ordered Si0.5Ge0.5 (space group P2/c, #13) by PBE -> heat of formation 0.3 eV per atom
Al2PBr (space group R3m), on the lattice of Ga2PBr by PBE+D3(BJ) -> Voigt–Reuss–Hill shear modulus 11.13 GPa, Hill-averaged Young's modulus 28.71 GPa, C11 62.65 GPa, C12 22.48 GPa, C13 7.79 GPa
polar orthorhombic HfO2 (space group Pca2_1, #29), +3% [100] uniaxial strain, lateral dimensions fixed by PBE -> calculated direct band gap 4.640 eV; vs observed: unstrained HfO2 (monoclinic, P21/c): smallest direct gap = 5.61 eV (powder, 300 K, diffuse reflectance)
alpha-cristobalite SiO2 (space group P4_12_12, #92), under biaxial strain of -1.5% in the (001) plane by PBE -> calculated direct band gap 5.960 eV; vs observed: unstrained SiO2 (P42/mnm): optical gap = 8.75 eV (single crystal, 290 K, optical absorption threshold)
rock-salt SrSe, under biaxial strain of +1% in the (001) plane by PBEsol (remark: doubtful) -> conduction-band effective mass 0.38 m_0
YInN2 (space group I41/amd) by PBEsol -> calculated band-gap energy 1.3 eV
PbZr2CGe2 (space group I-4m2, #119) by r2SCAN (remark: doubtful) -> average DOS within approximately ±0.2 eV of the Fermi level 0.426 states/eV per atom
Pb2CuO2Br (space group R-3m, #166) by PBEsol+U -> conduction-band effective mass 0.56 m_0